Simulation summary

crystal & symmetry & case & experiment & functional & bulk modulus [GPa] \\
\hline
Cs$_2$SnBr$_5$Cl & I4mm, no. 107 & - & - & PET-OMat-S (machine-learned potential) & 8 \\
beta-La & - & - & bulk modulus 24.8 GPa (fcc) & DFT (PBEsol) & 27 \\
ilmenite-type LiNbO3 & R-3 & - & LiNbO3 (R3c): bulk modulus 112 GPa & PET-OMAD-S (machine-learned potential) & 84 \\
ordered ZnS$_{0.5}$Te$_{0.5}$ & R3m, no. 160 & -0.5% uniaxial strain along [0001] & - & DFT (PBEsol) & 61 \\
GaAlN2 & R-3m & - & - & DFT (PBEsol) & 249 \\
AlB2-type LuB2 & P6/mmm & - & - & DFT (PBEsol) & 188 \\
CsCl-type PdMg & Pm$\bar{3}$m, no. 221 & - & - & DFT (PBEsol) & 106 \\
NiCuAl$_2$ & P$\bar{6}$m2, no. 187 & - & - & DFT (PBEsol) & 137 \\
Mg$_2$ZnTe$_3$ & I$\bar{4}$m2, no. 119 & - & - & DFT (PBEsol) & 40 \\
HfZrN2 & R3m & - & - & DFT (PBEsol) & 198 \\
rock-salt NaI & - & at 1.5 GPa & NaI (rocksalt, Fm-3m) at ambient pressure: bulk modulus 15.1 GPa (293 K) & PET-OMAD-S (machine-learned potential) & 23 \\
diamond (C) & - & at 8 GPa & C (diamond, Fd-3m) at ambient pressure: bulk modulus 442 GPa (isothermal) & PET-OMAD-S (machine-learned potential) & 456 \\
ordered Sn$_{0.5}$Ge$_{0.5}$ & P$\bar{3}$m1, no. 164 & - & - & DFT (PBEsol) & 49 \\
antiperovskite Ti3InC & Pm-3m & - & - & PET-OMAD-S (machine-learned potential) & 147 \\
rock-salt HfC & Fm-3m & - & bulk modulus 241 GPa (298 K) & DFT (PBEsol) & 255 \\
PbFCl-type BaFCl & - & at 6 GPa & BaFCl (P4/nmm): bulk modulus 45 GPa (powder, high-pressure X-ray diffraction) & PET-OMAD-S (machine-learned potential) & 74 \\
cristobalite-type BPO$_4$ & I$\bar{4}$, no. 82 & - & bulk modulus 56 GPa (powder, high-pressure X-ray diffraction) & DFT (PBEsol) & 56 \\
B$_2$AsN & P$\bar{4}$m2, no. 115 & - & - & DFT (PBEsol) & 206 \\
TiNbC$_2$ & P4/mmm, no. 123 & - & - & DFT (PBEsol) & 296 \\
ordered Si$_{0.5}$Ge$_{0.25}$Sn$_{0.25}$ & P$\bar{4}$m2, no. 115 & - & - & DFT (PBEsol) & 69 \\
rock-salt NbN & - & - & bulk modulus 348 GPa & DFT (PBEsol) & 336 \\
ordered In$_{0.5}$Sc$_{0.5}$N & P3m1, no. 156 & - & - & PET-MAD-S 1.6 (machine-learned potential) & 132 \\
ordered SrSe$_{0.75}$S$_{0.25}$ & Pm$\bar{3}$m, no. 221 & - & - & PET-OMAD-S (machine-learned potential) & 48 \\
akimotoite (MgSiO$_3$) & - & - & bulk modulus 212 GPa (ilmenite, 300 K) & DFT (PBEsol) & 202 \\